Simulation summary

1. cesium azide (P4/mmm): DFT (PBEsol) computed direct band gap 3.875 eV
2. PbSi (P6_3mc): PET-OMAD-S (machine-learned potential) E_f 0.5 eV atom⁻¹
3. Bi, sheet: DFT-LDA average two-dimensional elastic modulus E2D 28.40 N/m
4. CSi3 (C2/m): DFT (PBE) computed band gap Eg 0.0 eV
5. gallium telluride, sheet, strained -0.75% along both in-plane axes: DFT (PBE) average nearest-neighbor distance 2.583 Å, distance between the outermost atomic planes 5.052 Å, min. Te–1NN distance 2.694 Å, maximum first-shell bond length around tellurium 2.694 Å
6. O6RbSn2Y (I-42m): DFT (PBEsol) average volume per atom 13 Å³/atom
7. AlO9Ti2Y3 (P-3m1): DFT (PBE) total magnetic moment per atom 0.1 Bohr magnetons per atom
8. Cd7Pd3 (Im-3m): LAK density of states within about 0.4 eV of the Fermi energy 0.361 states/eV per atom
9. β-nickel monoaluminide: DFT (PBE) compression modulus 156 GPa; vs expt.: bulk modulus = 166 GPa
10. HfNbO8Zr2 (Pmm2), [001] axis strained uniaxially by -0.8%: DFT (PBE) (remark: doubtful) density of states within about 0.4 eV of the Fermi energy 0.259 states/eV per atom
11. BGaP2 (P3m1): DFT (PBEsol) (remark: doubtful: the gap is so narrow that the bands may be inverted) CBM effective mass 0.32 m₀
12. Cl3Cs2I3Sn (R3m): PW91 computed direct band gap 0.921 eV
13. Mn3PtZn4 (Cmmm), magnetic ordering: ferromagnetic: DFT (PBE) total magnetic moment per atom 1.1 Bohr magnetons per atom
14. nickel phosphorus trisulfide (C2/m): HSE06 hybrid DFT computed direct band gap 2.959 eV, largest on-site spin moment 1.464 μ_B; vs expt.: optical gap = 1.8 eV (roughly, the onset of absorption above weak d–d peaks, between 10 and 400 K, by spectroscopic ellipsometry, on a single crystal), ordered moment = 1.05 μB (monoclinic layered honeycomb, for Ni, quoted from earlier experiment)
15. ScGaN2 (R3m): MACE-MPA-0 (machine-learned potential) (remark: without LO-TO splitting) highest phonon wavenumber at q = 0 (without LO–TO splitting) 561 1/cm
16. SSe2TeZn4 (Cm): HSE03 computed direct band gap 1.868 eV
17. Al3In3N5P (P3m1): PET-MAD-S 1.6 (machine-learned potential) E_f -0.6 eV atom⁻¹
18. AgCu2Sn (P3m1): PET-MAD-S 1.6 (machine-learned potential) average volume per atom 16 Å³/atom
19. boron phosphide, sheet: r²SCAN+D3(BJ) ionization potential 5.2 eV
20. Ba3O12PbSn4 (Pmm2): DFT (PBEsol) CBM effective mass 0.35 m₀
21. Co3Rh3Ti2 (P-4m2), ε_biax = +1.5% in the (001) plane: CHGNet 0.3.0 (machine-learned potential) average volume per atom 13 Å³/atom
22. α-Si3N4 (P31c), -2.4% biaxial strain in the (0001) plane: GFN1-xTB (tight binding) energy relative to the unstrained structure 14.58 meV atom⁻¹, mean biaxial stress (tension positive) -8.587 GPa
23. CaSnO2 (P4mm): rev-vdW-DF2 E_f -2.2 eV atom⁻¹
24. HgZnCl4, sheet: revPBE computed direct band gap 2.517 eV
25. GeSi2O6 (C222), -1.6% biaxial strain in the (010) plane: HSE06@PBE computed band gap Eg 6.4 eV
26. O6Si2Ti (C222): HSEsol computed band gap Eg 5.8 eV
27. TiTaNbN3 (Pmm2), +2% uniaxial strain along [001]: DFT (PBE) density of states within about 0.4 eV of the Fermi energy 0.431 states/eV per atom
28. wurtzite InN (P63mc), -2.25% biaxial strain in the (11-20) plane: PW91 energy relative to the unstrained structure 10.47 meV atom⁻¹, mean biaxial stress (tension positive) -4.556 GPa
29. N2ScY (P-1): DFT (PBE) calculated density 5.096 g cm⁻³, average nearest-neighbor distance 2.307 Å, cell parameter a 5.781 Å, b lattice parameter 6.678 Å, lattice parameter c 6.687 Å
30. ordered Ba0.5Sr0.5Al4 (Cmmm), [100] axis strained uniaxially by +1.6%: SevenNet-0 (machine-learned potential) energy relative to the unstrained structure 0.480 meV atom⁻¹, uniaxial stress (tension positive) 0.409 GPa
31. NaHgB2C2 (P-3m1): rVV10 calculated density 6.329 g cm⁻³, average nearest-neighbor distance 1.988 Å, cell parameter a 2.802 Å, lattice parameter c 10.39 Å, mean distance d_avg of the 12 nearest atoms from the Na site 2.671 Å
32. IrRu3 (P-3m1), ε_biax = -1% in the (11-20) plane: r2SCAN meta-GGA density of states within about 0.2 eV of the Fermi energy 0.780 states/eV per atom, energy relative to the unstrained structure 6.651 meV atom⁻¹, mean biaxial stress (tension positive) -7.607 GPa